Calculations on an Al-for-Si substitution (Al$_{Si}$) (site 3 of 3) in Co$_2$Ni$_3$Si$_{10}$ [I4/mmm, no. 139] (5% Al doping) with AM05 (remark: doubtful) yield a density of states within about 0.4 eV of the Fermi level of 0.213 states/eV per atom. Calculations on a Br-for-Te substitution (Br$_{Te}$) (site 2 of 2) in Pd$_{13}$Te$_3$ [Fd$\bar{3}$m, no. 227] (substituted fraction x = 1/6) with BEEF-vdW yield a density of states within about 0.4 eV of the Fermi level of 0.631 states/eV per atom. Calculations on a nanosheet of ordered Ga$_{0.5}$Al$_{0.5}$Se$_{0.5}$S$_{0.5}$ [P3m1, no. 156] (4-layer slab) with r2SCAN+D3(BJ) yield a cleavage energy of 0.31 J/m2. Calculations on a Hf-for-Ti substitution (Hf$_{Ti}$) in CoMoTi$_2$ [Fm$\bar{3}$m, no. 225] (substituted fraction x = 1/16) with HSE06 yield a density of states within about 0.4 eV of the Fermi level of 0.493 states/eV per atom. With r2SCAN, we obtain for a neutral Zn interstitial in Zn3Al2Sn3N8 [Pm] (32-atom cell) a density of states within about 0.4 eV of the Fermi level of 0.041 states/eV per atom. With r2SCAN, we obtain for the (110) surface of SnGeO4 [I41md] (9.2 Å film) an ionization energy of 8.39 eV. Calculations on O$_6$V$_2$W [P4$_2$/mnm, no. 136] with r2SCAN yield a density of states within about 0.4 eV of the Fermi level of 0.368 states/eV per atom, a spin polarisation near the Fermi level of 99.20 % and a largest spin moment on one atom of 1.566 μB. Measurements on it find an ordered moment of 0.9 μB (for V, neutron powder diffraction). With r2SCAN, we obtain for a Mg-for-Al substitution (Mg$_{Al}$) (site 1 of 4) in Al$_7$AsP$_6$ [Imm2, no. 44] (substituted fraction x = 1/14) a lattice constant a of 3.893 Å, a lattice constant b of 27.48 Å, a lattice constant c of 5.529 Å, a mean distance from the doped site to its 4 nearest neighbours of 2.522 Å and a change in volume per atom of 1.210 %. Calculations on the (110) face of CuFePt [Imm2, no. 44] (8.6 Å thick) with HSE06 yield a calculated band gap of 0.00 eV. With PBEsol, we obtain for a Na-for-Fe substitution (Na$_{Fe}$) in CuAl2-type iron distannide (substituted fraction x = 1/8) (remark: not the ground state) a density of states within about 0.4 eV of the Fermi level of 0.630 states/eV per atom, a spin polarisation near the Fermi level of -26.00 %, a net spin moment of the cell of 9.896 μB and a largest spin moment on one atom of 1.952 μB. Calculations on zinc telluride [C222, no. 21] with mBJ yield a calculated band gap of 1.48 eV. As measured, ZnTe (F-43m) has a band gap of 2.3 eV (300 K). With HSE06, we obtain for Y4Sn3Si5 [C2] a volume of 22.9 Å³/atom. With MACE-MPA-0 (machine-learned potential), we obtain for CN$_2$Nb$_3$ [P2$_1$, no. 4] a lowest optical phonon at the zone centre (negative if imaginary) of 122.6 cm⁻¹. Calculations on the (11-20) surface of Ge3SeTe2 [P3m1] (8.2 Å film) with LDA yield an ionization energy of 5.08 eV. Calculations on the (110) surface of Ru3PtGeSi3 [P4mm] (6.3 Å film) with r2SCAN yield a mean distance to the nearest neighbour of 2.458 Å, a distance between the film's outermost nuclei of 5.011 Å and a shortest distance between two atoms of 2.375 Å. Calculations on Hf2ZrTiSe8 [P2] with r2SCAN+D3(BJ) yield a mean spacing of the layers of 6.144 Å. With HSE06, we obtain for the (100) face of GeLaTa [P4/nmm, no. 129] (10.1 Å thick) (remark: doubtful: it includes the strain energy of another functional's geometry) a surface energy of 1.60 J/m2. Calculations on BCCo$_5$Ga [Imm2, no. 44] with PBEsol+DMFT yield a largest lasting moment of a d shell in the paramagnet of 0.761 μB, a largest instantaneous moment of a d shell of 1.585 μB and a mass enhancement of the quasiparticles of 1.772. With r2SCAN, we obtain for the (10$\bar{1}$1) face of Ge$_4$Ni$_2$Pt [R$\bar{3}$m, no. 166] (9.8 Å thick) a mean distance to the nearest neighbour of 2.413 Å, a distance between the film's outermost nuclei of 8.394 Å and a shortest distance between two atoms of 2.351 Å. With r2SCAN, we obtain for a thin film exposing the (10$\bar{1}$0) face of InPdTi (ca. 8 Å thick) (remark: doubtful: the average over energy may be far from the value at the Fermi level itself, and can even change the other way) a density of states within about 0.2 eV of the Fermi level of 1.049 states/eV per atom. Calculations on the (110) surface of ScTiCu4Al2 [I41/amd] (10.7 Å film) with LDA (remark: doubtful: it includes the strain energy of another functional's geometry) yield a surface energy of 2.20 J/m2. Calculations on ordered Mg$_2$Al$_{1.5}$Ga$_{0.5}$Te$_2$Se$_3$ [Cm, no. 8] with rev-vdW-DF2 yield an energy of mixing from Mg2Ga2Te2Se3 and Mg2Al2Te2Se3 in the P-3m1 structure of -0.546 meV/atom. With r2SCAN+rVV10, we obtain for a neutral Te vacancy (V$_{Te}$) in CrKSeTe [R3m, no. 160] (supercell size: 28 atoms) a net spin moment of the cell of 23 μB and a largest spin moment on one atom of 3.544 μB. With HSE06, we obtain for a thin film exposing the (100) face of silver nickelate (slab thickness of about 10 Å, indexed in the ordered cell, O atoms nearest the surface replaced with S) a largest spin moment on one atom of 0.949 μB. With MS1, we obtain for a sheet of N2SI2 [P21/c] (2 layers) an electron affinity of 3.78 eV. With PBEsol+SOC, we obtain for the (10$\bar{1}$0) face of CrIr$_5$ [P$\bar{6}$2m, no. 189] (4.1 Å thick) a density of states within about 0.2 eV of the Fermi level of 1.477 states/eV per atom, a largest spin moment on one atom of 1.898 μB and a largest orbital moment on one atom, in size of 0.079 μB. Calculations on SrTe$_3$ [P$\bar{4}$2$_1$m, no. 113] with PET-OMat-S (machine-learned potential) yield an elastic constant C44 of 17.46 GPa, a Poisson's ratio (Hill average) of 0.295, a longitudinal speed of sound in a polycrystal of 3.053 km/s, a transverse speed of sound in a polycrystal of 1.645 km/s and an elastic Debye temperature of 170.0 K. Calculations on a Sb-for-Se substitution (Sb$_{Se}$) in Fr$_3$SeTe [P3, no. 143] (substituted fraction x = 1/6) with PBEsol yield a net spin moment of the cell of 1 μB and a largest spin moment on one atom of 0.253 μB. Calculations on a Ge-for-Bi substitution (Ge$_{Bi}$) (site 1 of 2) in Bi$_4$Se$_7$Si [P$\bar{3}$m1, no. 164] (substituted fraction x = 1/12) with HSE06 yield a calculated gap between filled and empty levels of 0.000 eV and a largest spin moment on one atom of 0.051 μB. With mBEEF, we obtain for a neutral Sn vacancy (V$_{Sn}$) (site 1 of 5) in ordered Sn$_{0.3125}$Ge$_{0.375}$Si$_{0.3125}$ [P1, no. 1] (supercell size: 32 atoms) a calculated gap between filled and empty levels of 0.000 eV. With PBEsol+D3(BJ), we obtain for a N-for-O substitution (N$_{O}$) (site 4 of 6) in magnesium oxide [P3m1, no. 156] (substituted fraction x = 1/24) a calculated widest gap near the Fermi level of 1.921 eV and a calculated gap between filled and empty levels of 0.168 eV. As measured, undoped MgO (Fm-3m) has a band gap of 7.83 eV. Calculations on a K-for-La substitution (K$_{La}$) in lanthanum stannate pyrochlore (substituted fraction x = 1/8) with PBEsol (remark: doubtful: the moment doesn't fit the electron count, so bands are partly filled on this k-mesh) yield a net spin moment of the cell of 1.738 μB and a largest spin moment on one atom of 0.170 μB.